HfLa2MgO6 [R3, no. 146] by r2SCAN (remark: doubtful) => calculated band gap 4.9 eV
SnCs2BrCl3I2 [Fmm2, no. 42] by HSE06 => calculated band gap 2.3 eV
ordered AlP0.75As0.25 [R3m, no. 160], at 4 GPa by r2SCAN => calculated band gap 1.6 eV
Sc4HgAs4Se [R3m, no. 160] by HSE06 => calculated band gap 2.1 eV
V5Co [Cmmm] by PBEsol => calculated band gap 0.0 eV
VMo [Cmmm] by r2SCAN+D3(BJ)-ATM => calculated band gap 0.0 eV
CuAu-ordered Ga0.5Al0.5N [P-4m2, no. 115], +2.25% shear strain between [100] and [001] by PBEsol => calculated band gap 2.8 eV
IrBa [R-3m, no. 166] by HSE06 => calculated band gap 0.0 eV
NiPtIr2 [I-4m2, no. 119], on the lattice of Ir2CoNi by HSE06 => calculated band gap 0.0 eV
Zn5CdS4Te2 [P3m1, no. 156] by TASK => calculated band gap 1.6 eV
CoCsS2 [Immm, no. 71], -1.2% uniaxial strain along [001] by HSE06 (remark: doubtful) => calculated band gap 1.0 eV
AuLaSe2 [C2/m, no. 12] by r2SCAN+D4 => calculated band gap 1.4 eV
SbRh3 [Pm-3m, no. 221], +2.4% biaxial strain in the (001) plane by HSE06 => calculated band gap 0.0 eV
ordered Hf0.25Zr0.5Ti0.25O2 [P-42m, no. 111], -1% biaxial strain in the (100) plane by evGW@r2SCAN => calculated band gap 6.2 eV
GaInO3 II by r2SCAN => calculated band gap 2.2 eV; vs measured: GaInO3 (β-Ga2O3 type, C2/m): band gap = 3.3 eV (approximate)
CuMoZr2 [Fm-3m, no. 225] by HSE06 => calculated band gap 0.0 eV
InAg8Au2Sb [C2/m, no. 12], at 5 GPa by HSE12 => calculated band gap 0.0 eV
calcite-type MgCO3 by vdW-DF3-opt2 => calculated band gap 5.1 eV
ordered NbOI0.5Br1.5 [P1, no. 1], +3% uniaxial strain along [010] by rVV10 => calculated band gap 0.7 eV
OsZrSi [P-62m, no. 189] by HSE06 => calculated band gap 0.0 eV; vs measured: OsZrSi (Pnma): band gap = 0 eV (a metal, no gap)
AlGa4In2P7 [Imm2, no. 44], -1% uniaxial strain along [100] by HISS => calculated band gap 2.4 eV
SnSi2 [I41/amd] by r2SCAN => calculated band gap 0.2 eV
MgSrF4 [I41/a, no. 88] by HISS => calculated band gap 10.3 eV
double perovskite NbScBa2O6 [Fm-3m, no. 225], at 4 GPa by PBEsol => calculated band gap 2.8 eV
Al5Rh2Ru3 [P2/m, no. 10] by r2SCAN => calculated band gap 0.0 eV
SrPbSn2O6 [R3] by HSE06 => calculated band gap 3.7 eV
Al4PAsSb2 [R3m] by r2SCAN => calculated band gap 0.9 eV
CdGeN2 [I-42d, no. 122], -0.8% biaxial strain in the (001) plane by DD-r2SCANH => calculated band gap 2.2 eV
Ga2CuAuTe3Se [Cm, no. 8] by HSE06 => calculated band gap 0.3 eV
GaAsS4 [I-4, no. 82], on the lattice of AlAsS4 by TASK => calculated band gap 2.6 eV
Rb2NaInF6 [Fm-3m] by DD-PBE0 => calculated band gap 11.2 eV
Sn2TiO6 [P-31m, no. 162] by HSE06 => calculated band gap 3.9 eV